Computed values

Calculations on Ge₂BiSb₃Te₈ in #8 with DFT-PBEsol yield a lattice constant a of 26.30 Å, a unit-cell edge length b of 4.251 Å, a c of 7.385 Å, a crystal density of 7.033 g/cm^3, a ⟨dNN⟩ of 2.961 Å and a lattice parameter β (conventional cell) of 95.39 deg.
Calculations on a 2D form of ZrSSe (in-plane εxx = εyy = +1%) with GLLB-SC yield a calculated lowest direct bandgap of 2.280 eV.
With DFT-PBE, we obtain for Cs3TiF7 in P4/mbm (-1.2% biaxial strain in the (001) plane) a volume per atom of 21.4 A^3/atom. When unstrained Cs3TiF7 (P4/mbm) is measured, the volume is 20.60 Å³/atom (diffraction).
With DFT-r2SCAN, we obtain for MgHgSeTe in #160 (ε_[1-100] = -1.5%, uniaxial) (remark: without LO-TO splitting) a highest Γ-point phonon frequency of 249 cm⁻¹.
With DFT-PBEsol, we obtain for Ag₃Cu₃Sn₂ in #38 (under biaxial strain of -0.8% in the (001) plane) a mean density of states in a window of roughly ±0.2 eV centred on EF of 0.262 states/eV per atom and a mean in-plane normal stress in the tension-positive convention of -1.154 GPa.
With PET-MAD-S 1.6+D3(BJ) (machine-learned potential), we obtain for Sc5GaN6 in C2/m a Hill shear modulus of 152.3 GPa, a Young's modulus (Voigt–Reuss–Hill average) of 367.5 GPa, an isotropic Poisson ratio (VRH) of 0.206, a vL (polycrystal) of 9.241 km s⁻¹, a polycrystalline shear wave velocity of 5.621 km s⁻¹ and a Debye temperature derived from elastic moduli of 834.7 K.
Calculations on CuHfTiBi₃ in #25 with DFT-r2SCAN (remark: doubtful: it includes the strain energy of another functional's geometry) yield a formation enthalpy of -0.04 eV per atom.
Calculations on Al₂PAs in #115 (under biaxial strain of +1.2% in the (001) plane) with DFT-PBE (remark: without LO-TO splitting) yield a highest Γ-point phonon frequency of 397 cm⁻¹.
Calculations on rhombohedral Bi with DFT-PBEsol (remark: without LO-TO splitting) yield a highest Γ-point phonon frequency of 97 cm⁻¹. In the lab, it shows a highest zone-centre phonon of 90 cm⁻¹ (rhombohedral, single crystal, 300 K, Raman scattering).
Calculations on CeOS in F-43m with DFT (LDA) yield a lowest zone-center optical phonon frequency (negative if imaginary) of 149.4 cm⁻¹ and a ne − no of 0.000.
Calculations on delafossite CuTaN₂ in #166 with RPBE+U yield a calculated energy gap of 0.88 eV. Measurements on it find a band gap of 1.5 eV (delafossite, powder, diffuse reflectance).
With DFT (LDA), we obtain for HfS₃ in #11 a volume per atom of 19.1 A^3/atom.
Calculations on CoPt₂Ni₉ in #65 with PET-OMat-S (machine-learned potential) yield a Hill shear modulus of 89.52 GPa and a Young's modulus (Voigt–Reuss–Hill average) of 234.1 GPa.
Calculations on ZrWO₅ in #6 (under biaxial strain of -4.5% in the (100) plane) with DFT-PBEsol (remark: doubtful) yield an E(ε) − E(0) of 38.78 meV/atom.
Calculations on CaCoNiAs2 in I-4m2 with DFT-PBE yield a magnetization M of 0.20 Bohr magnetons per atom.
With PBE+D3(BJ), we obtain for SiPBr in #46 (ε_[001] = +1%, uniaxial) a lattice constant a of 5.751 Å, a unit-cell edge length b of 4.860 Å, a c of 11.32 Å, a crystal density of 2.917 g/cm^3, a ⟨dNN⟩ of 2.266 Å and a shortest bond length from P to its first coordination sphere of 2.155 Å.
With PET-OMat-S (machine-learned potential), we obtain for NiPdSi2 in P21 a lowest zone-center optical phonon frequency (negative if imaginary) of 78.11 cm⁻¹.
With DFT (LDA), we obtain for Sb₅AlP₆ in #6 (remark: doubtful: it includes the strain energy of another functional's geometry) a formation enthalpy of 0.05 eV per atom.
Calculations on Pd2Ni3 in R-3m with DFT-PBE yield a mean density of states in a window of roughly ±0.2 eV centred on EF of 1.663 states/eV per atom, a near-EF spin polarization of -76.87 % and a largest single-site spin moment (m_max) of 0.777 μ_B.
Calculations on half-Heusler YNiBi in #216 (under biaxial strain of +3% in the (001) plane) with DFT-PBEsol yield a crystal density of 8.667 g/cm^3, a ⟨dNN⟩ of 2.811 Å, a shortest bond length from Y to its first coordination sphere of 2.811 Å, a longest Y–X distance (X = first-shell neighbor) of 2.811 Å and a strain component in the direction normal to (001) of -1.272 %.
With DFT-r2SCAN, we obtain for NaCl-type CuO (under an applied pressure of 12 GPa) a N(EF) of 0.677 states/eV per atom and an average electron speed at the Fermi level of 4.920 10⁵ m/s.
Calculations on HfTa₂NbC₄ in #139 (under biaxial strain of +2.25% in the (110) plane) with DFT-PBEsol yield a calculated energy gap of 0.00 eV.
With DFT (LDA), we obtain for WMoO4 in P-6m2 a mh* (harmonic average over directions) of 0.476 m0.
Calculations on SnPb₂SiGe₄ in #38 (under biaxial strain of +0.75% in the (010) plane) with DFT-r2SCAN (remark: doubtful: the average over energy may be far from the value at the Fermi level itself, and can even change the other way) yield a mean density of states in a window of roughly ±0.2 eV centred on EF of 0.075 states/eV per atom.